Calculated properties

Formula & Space group & Case & Functional & Result & measured \\
\hline
trigonal TiBrCl & P-3m1, #164 & - & HSE06+D3 & theoretical E$_g$^dir 1.71 eV; mass per unit volume 4.13 g cm⁻³; energy relative to competing phases 100 meV/atom & - \\
CaHI & P4/nmm & - & r2SCAN+rVV10 & average volume per atom 23.4 Å³/atom & volume = 24.70 Å³/atom (diffraction) \\
NV⁻ center in diamond under (−0.8, −0.8, −0.4)% strain & - & - & ΔSCF r2SCAN with Berry-phase dipoles & z-axis Stark dipole moment 2.32 D & - \\
monoclinic Ta$_3$S$_2$ & P2$_1$, #4 & - & a learned potential, on slabs that it relaxed and DFT didn't & average surface energy of the equilibrium crystal shape from slabs relaxed with a machine-learned potential rather than DFT 0.62 J/m²; relative area of the predominant {hkl} family on the equilibrium crystal shape (ECS), from MLIP-optimized slabs without DFT reoptimization 68 %; equilibrium crystal shape (ECS) flatness (slabs relaxed by ML potential, not DFT) 3.72; Wulff shape elongation (MLIP-relaxed slabs, no DFT relaxation) 1.7; equilibrium morphology sphericity (slabs optimised by ML potential, not by DFT) 0.61 & - \\
trigonal Hf$_2$S & P-3m1, #164 & - & r2SCAN & mass per unit volume 11.15 g cm⁻³; energy relative to competing phases 30 meV/atom; cohesive energy 6.37 eV/atom; density of states at the Fermi level 0.24 per eV per atom & Hf2S (P63/mmc): density = 11 g/cm³ (x-ray) \\
orthorhombic ThClF$_3$ & Pnma, #62 & - & r2SCAN+rVV10 & energy relative to competing phases -14 meV/atom & - \\
cubic KTaO$_3$ & - & - & r2SCAN & heat of formation -2.93 eV/atom & formation enthalpy = -1408 kJ/mol (perovskite, powder, calorimetry) \\
20 µm of 3C-GaN, doped to 2e15 cm⁻³ & - & - & PBE bands corrected to HSE06 with PBE electron-phonon scattering, in energy-diffusion and device equations & V$_{BD}$ 2200 V & - \\
tetragonal CaInN & P4/nmm, #129 & neutral vacancy on the N sublattice (VN) & r2SCAN+rVV10 & total magnetic moment difference (cell with one vacancy minus perfect cell) 0.00 μB & - \\
rhombohedral TbTaC$_2$ & R-3m, #166 & - & r2SCAN & mass per unit volume 11.40 g cm⁻³; energy relative to competing phases -35 meV/atom; density of states at the Fermi level 0.15 per eV per atom & - \\
hexagonal BaCu$_2$ & P6/mmm, #191 & - & PBE & mass per unit volume 5.82 g cm⁻³; cohesive energy 3.01 eV/atom; density of states at the Fermi level 0.45 per eV per atom & - \\
hexagonal RaPtCu & P6$_3$/mmc, #194 & - & r2SCAN+rVV10 & heat of formation -0.39 eV/atom & - \\